{"formula": "MgI₂", "sg": "Pnnm, orthorhombic", "observed": "MgI2 (P-3m1): formation enthalpy = -364.1 kJ/mol (quoted from a thermochemical compilation)", "xc": "r2SCAN+rVV10", "formation enthalpy [eV atom⁻¹]": -1.2}
{"formula": "(101) YRh₂B₂C surface", "sg": "I4/mmm, tetragonal", "xc": "r2SCAN", "surface energy per unit area [J/m^2]": 2.0}
{"formula": "Cs₃CuO₃", "sg": "P6₃/m, hexagonal", "xc": "r2SCAN", "maximum atomic magnetic moment μ_max [μ_B]": 0.76, "saturation magnetisation μ_0M_s [T]": 0.00, "min(E_non-FM) − EFM [meV per magnetic atom]": -1}
{"formula": "ScMn₆Ga₂Sn₄", "sg": "P6/mmm, hexagonal", "xc": "r2SCAN", "cell volume per atom [Å3/atom]": 18}
{"formula": "AgBiTe₂", "sg": "P3m1, trigonal", "xc": "r2SCAN+rVV10", "rigidity modulus [GPa]": 12, "Young's modulus of elasticity [GPa]": 33}
{"formula": "KFeMo₂O₈", "sg": "P-3m1, trigonal", "xc": "r2SCAN+U", "cell volume per atom [Å3/atom]": 17}
{"formula": "BaAl4S7", "sg": "Cmm2", "xc": "r2SCAN", "ε∞ (r2SCAN)": 4.66}
{"formula": "IrZn", "sg": "R-3m", "xc": "r2SCAN", "rigidity modulus [GPa]": 98, "Young's modulus of elasticity [GPa]": 257}
{"formula": "Ag₅Fe₃Al₂S₁₀", "sg": "Pm, monoclinic", "xc": "r2SCAN+rVV10", "maximum atomic magnetic moment μ_max [μ_B]": 3.42, "saturation magnetisation μ_0M_s [T]": 0.00, "min(E_non-FM) − EFM [meV per magnetic atom]": -427}
{"formula": "Li2Ca2MgO4", "sg": "R-3m", "xc": "r2SCAN", "formation enthalpy [eV atom⁻¹]": -2.6}
{"formula": "TiSn₂O₄", "sg": "P2₁/c, monoclinic", "xc": "r2SCAN+rVV10", "mass per unit volume [g/cc]": 5.45, "atomization energy per atom [eV atom⁻¹]": 5.56}
{"formula": "Ti7C4O6", "sg": "R-3m", "xc": "r2SCAN+rVV10", "total magnetic moment per atom [μ_B/atom]": 0.0}
{"formula": "TaWB", "sg": "Cmcm, orthorhombic", "xc": "PBE", "formation enthalpy [eV atom⁻¹]": -0.5}
{"formula": "V", "sg": "Pm-3n, cubic", "case": "spin polarization neglected", "xc": "PBE", "formation enthalpy [eV atom⁻¹]": 0.0}
{"formula": "Rb2Fe2O3F2", "sg": "R32", "xc": "PBE", "mass per unit volume [g/cc]": 3.08, "energy above the convex hull of competing phases [meV/atom]": -3, "atomization energy per atom [eV atom⁻¹]": 4.45}
{"formula": "Th(SO₄)(TeO₃)", "sg": "P2₁/c, monoclinic", "xc": "r2SCAN", "mass per unit volume [g/cc]": 5.72, "energy above the convex hull of competing phases [meV/atom]": -29, "atomization energy per atom [eV atom⁻¹]": 5.33}
{"formula": "MgNi(OH)6", "sg": "P1", "xc": "r2SCAN, on the structure from r2SCAN+rVV10, of the electrons alone", "refractive index from the r2SCAN meta-GGA": 2.081, "r²SCAN-calculated refractive index anisotropy Δn": 0.090}
{"formula": "NaVWCl₆", "sg": "P312, trigonal", "xc": "r2SCAN+U", "total magnetic moment per atom [μ_B/atom]": 0.0}
{"formula": "K2NiO3", "sg": "Immm", "xc": "r2SCAN+rVV10", "formation enthalpy [eV atom⁻¹]": -1.2}
{"formula": "PbFCl-type EuOCl", "sg": "P4/nmm", "observed": "volume = 17.54 Å³/atom (diffraction)", "xc": "r2SCAN", "cell volume per atom [Å3/atom]": 18}
{"formula": "LiMnO₂", "sg": "P2₁/c, monoclinic", "observed": "LiMnO2 (Pmmn): volume = 9.24 Å³/atom (diffraction)", "xc": "r2SCAN+U", "cell volume per atom [Å3/atom]": 9}
{"formula": "Ta₄C₃N", "sg": "Pm-3m, cubic", "xc": "r2SCAN", "total magnetic moment per atom [μ_B/atom]": 0.0}
{"formula": "ZrCuSiAs-type LaMnAsO", "sg": "P4/nmm, tetragonal", "case": "transition: Néel", "xc": "r2SCAN fit to orders", "Weiss constant from a fit to ordered spin states [K]": -2466, "width of the magnon spectrum from mapping the energies of magnetic orders onto a spin model [meV]": 158, "spin-wave speed c from a spin model fitted to the energies of magnetic orderings [km/s]": 28.1}
{"formula": "LiCrSe₂", "sg": "Pnnm, orthorhombic", "xc": "r2SCAN", "formation enthalpy [eV atom⁻¹]": -1.0}
{"formula": "Fe₂UO₆", "sg": "P2₁/c, monoclinic", "xc": "a study of an altermagnet's splitting in HSE06 (with r2SCAN's k-mesh correction)", "remark": "from a coarse k-mesh", "average altermagnetic splitting ⟨ΔE⟩ from HSE06 [eV]": 0.055}
{"formula": "Al₃B₂P₅O₂₀", "sg": "C2, monoclinic", "xc": "DD-r2SCANH", "smallest vertical gap relative to the band gap Eg, both from DD-r2SCANH [eV]": 0.02}
{"formula": "NiPd₂F₉", "sg": "P321, trigonal", "xc": "r2SCAN+U", "computed bandgap [eV]": 0.2}
{"formula": "Ca₃Mn₂O₅", "sg": "C2/m, monoclinic", "xc": "r2SCAN+U", "formation enthalpy [eV atom⁻¹]": -2.7}
{"formula": "Sn₂SbS₂I₃", "sg": "Cmc2₁, orthorhombic", "xc": "r2SCAN+rVV10", "formation enthalpy [eV atom⁻¹]": -0.4}
{"formula": "Sr2NbMoO6", "sg": "P21/c", "xc": "HSE06", "maximum atomic magnetic moment μ_max [μ_B]": 1.52, "saturation magnetisation μ_0M_s [T]": 0.00, "min(E_non-FM) − EFM [meV per magnetic atom]": -91}
{"formula": "ErMgNi4", "sg": "F-43m", "xc": "PBE", "remark": "4f moments left out", "total magnetic moment per atom [μ_B/atom]": 0.0}
{"formula": "YBr", "sg": "C2/m, monoclinic", "xc": "r2SCAN+D4", "total magnetic moment per atom [μ_B/atom]": 0.1}